Calculated properties

## BCT-zinc monoxide
PBE+D3(BJ) results
volume: 12.7 Å³/atom
measured: ZnO (P63mc): volume = 11.90 Å³/atom (298 K, diffraction)

## titanium monoaluminide (space group C2/m)
EAM (force field) results
remark: doubtful: it relaxed to a cell whose proportions differ from the given one's by over 8%
volume: 17.6 Å³/atom

## ditantalum pentoxide (space group I4/mmm), at 2.5 GPa
DFT-PBE results
volume: 18.5 Å³/atom
measured: Ta2O5 (Pmmm) at ambient pressure: volume = 12.73 Å³/atom (diffraction)

## Cu2WS4 (space group P-42m), -3% biaxial strain in the (001) plane
rev-vdW-DF2 results
volume: 20.9 Å³/atom